hexagonal KCaCO₃F in P6̄m2 ((0001) biaxial strain, ε = -2.4%) was studied in PBEsol (remark: without LO-TO splitting), where its highest phonon wavenumber at q = 0 (without LO–TO splitting) equals 1484 cm-1. B2 FeCo in Pm-3m was studied in EAM (force field) (remark: without LO-TO splitting), where its highest phonon wavenumber at q = 0 (without LO–TO splitting) equals 289 cm-1. trigonal Ga₂AlP₂As in P3m1 was studied in GFN1-xTB (tight binding) (remark: without LO-TO splitting), where its highest phonon wavenumber at q = 0 (without LO–TO splitting) equals 398 cm-1. Within CHGNet 0.3.0 (machine-learned potential), dhcp aluminum in P6₃/mmc (under biaxial strain of +3% in the (0001) plane, other dimensions fixed) (remark: without LO-TO splitting) is found to have a highest phonon wavenumber at q = 0 (without LO–TO splitting) of 137 cm-1. Tl2SiBrI5 in I4mm was studied in r2SCAN (remark: without LO-TO splitting), where its highest phonon wavenumber at q = 0 (without LO–TO splitting) equals 319 cm-1. trigonal Zn₆SSe₄Te in P3m1 was studied in Stillinger-Weber (force field) (remark: without LO-TO splitting), where its highest phonon wavenumber at q = 0 (without LO–TO splitting) equals 426 cm-1. MgZnTe2 in P3m1 was studied in PBEsol (remark: without LO-TO splitting), where its highest phonon wavenumber at q = 0 (without LO–TO splitting) equals 264 cm-1. Within MACE-MPA-0+D3(BJ) (machine-learned potential), orthorhombic BeCd₂HgS₄ in Pmm2 (remark: without LO-TO splitting) is found to have a highest phonon wavenumber at q = 0 (without LO–TO splitting) of 506 cm-1. CaF2-type nickel disilicide ((001) biaxial strain, ε = -1.5%) was studied in LDA (remark: without LO-TO splitting), where its highest phonon wavenumber at q = 0 (without LO–TO splitting) equals 355 cm-1. tetragonal MgN₂ in I4/mmm was studied in PET-OMAD-S (machine-learned potential) (remark: without LO-TO splitting), where its highest phonon wavenumber at q = 0 (without LO–TO splitting) equals 1488 cm-1. When unstrained InAs (zincblende, F-43m) is measured, the highest zone-centre phonon is 217.4 cm⁻¹ (300 K, polarized micro-Raman). zinc-blende indium arsenide in F4̄3m (under biaxial strain of +2.4% in the (111) plane, other dimensions fixed) was studied in PBEsol+D3(BJ) (remark: without LO-TO splitting), where its highest phonon wavenumber at q = 0 (without LO–TO splitting) equals 212 cm-1. Within PBE, a 2D form of Sb₂Te₃ (antimony(III) telluride) (-1.6% uniaxial strain along the shortest lattice vector) (remark: without LO-TO splitting) is found to have a highest phonon wavenumber at q = 0 (without LO–TO splitting) of 171 cm-1. Within LDA, a 2D form of MoTe₂ (molybdenum ditelluride) (biaxially strained in plane by +2.4%) (remark: without LO-TO splitting) is found to have a highest phonon wavenumber at q = 0 (without LO–TO splitting) of 296 cm-1. Pb2HfTiO6 in Imm2 was studied in LDA+U (remark: without LO-TO splitting), where its highest phonon wavenumber at q = 0 (without LO–TO splitting) equals 841 cm-1. purple plague (AuAl2) in Fm-3m (+1% uniaxial strain along [111], other dimensions held) was studied in optB88-vdW (remark: without LO-TO splitting), where its highest phonon wavenumber at q = 0 (without LO–TO splitting) equals 244 cm-1. LiLaIn6 in P4/mmm (+3% uniaxial strain along [110]) was studied in MACE-MPA-0 (machine-learned potential) (remark: without LO-TO splitting), where its highest phonon wavenumber at q = 0 (without LO–TO splitting) equals 217 cm-1.